DFT results

Y2GaIn2As (Amm2, #38), at a pressure of 0.5 GPa by DFT-PBE → atomic volume 23.3 Å³/atom
MgZnO2 (Cm), +1% biaxial strain in the (100) plane by DFT-r2SCAN → atomic volume 11.9 Å³/atom
HfZrTi2O8 (C2/m, #12), under biaxial strain of +1% in the (100) plane by SevenNet-0+D3(BJ) (machine-learned potential) → atomic volume 11.8 Å³/atom
TiTaNbAl9 (Fmm2, #42) by DFT-r2SCAN → atomic volume 15.7 Å³/atom
HfZr2TiO8 (Cm), at 8 GPa by PET-MAD-S 1.6 (machine-learned potential) → atomic volume 13.0 Å³/atom
PtSn4 (Ccce) by MACE-MPA-0 (machine-learned potential) → atomic volume 24.5 Å³/atom; vs expt.: volume = 23.39 Å³/atom (diffraction)
B2 RuAl (Pm-3m) by WC → atomic volume 13.2 Å³/atom; vs expt.: volume = 13.39 Å³/atom (diffraction)
SiO2 (P212121), -1.5% biaxial strain in the (100) plane by non-SCC DFTB (tight binding) → atomic volume 13.0 Å³/atom; vs expt.: unstrained SiO2 (P212121): volume = 15.57 Å³/atom (diffraction)
SrNbSbS6 (P312, #149) by DFT (LDA) → atomic volume 24.1 Å³/atom
BaSrZr2O6 (Fm-3m, #225), under biaxial strain of -0.8% in the (001) plane by PET-OMAD-S+D3(BJ) (machine-learned potential) → atomic volume 13.9 Å³/atom
cubic SrTiO3 by PET-OMAD-S (machine-learned potential) → atomic volume 11.8 Å³/atom; vs expt.: volume = 11.85 Å³/atom (diffraction)
Co2GaAl (P4/mmm, #123), under biaxial strain of +0.8% in the (100) plane by PET-MAD-S 1.6 (machine-learned potential) → atomic volume 11.5 Å³/atom
spinel LiTi2O4 (Fd-3m, #227) by DFT-PBEsol → atomic volume 10.4 Å³/atom; vs expt.: volume = 10.55 Å³/atom (diffraction)
Rb2TeI6 (Fm-3m, #225) by MACE-MPA-0 (machine-learned potential) → atomic volume 47.4 Å³/atom
CSi7 (Amm2, #38) by DFT-PBEsol → atomic volume 17.3 Å³/atom
GdPtSi2 (Immm, #71) by PBE+U → atomic volume 18.4 Å³/atom
OsPSb (Pmn2_1, #31) by PET-MAD-S 1.6 (machine-learned potential) → atomic volume 18.3 Å³/atom
PtNi3 (C2/m, #12) by MEAM (force field) → atomic volume 12.0 Å³/atom
TaWN2 (Imm2) by DFT-PBE → atomic volume 10.6 Å³/atom
SrZrCo4As4 (C2/m, #12), nonmagnetic calculation by DFT-PBEsol → atomic volume 15.2 Å³/atom
Mo2CuNiAl8 (P4/mmm, #123) by DFT-PBEsol → atomic volume 17.1 Å³/atom
BaSrTi2O6 (R3m, #160), under biaxial strain of -2% in the (0001) plane by DFT-PBEsol → atomic volume 12.0 Å³/atom
CuPt-ordered GaAlAs2, at a pressure of 2 GPa by DFT-r2SCAN → atomic volume 22.2 Å³/atom
CaMg7Ge4 (P-43m, #215) by DFT-PBE → atomic volume 23.1 Å³/atom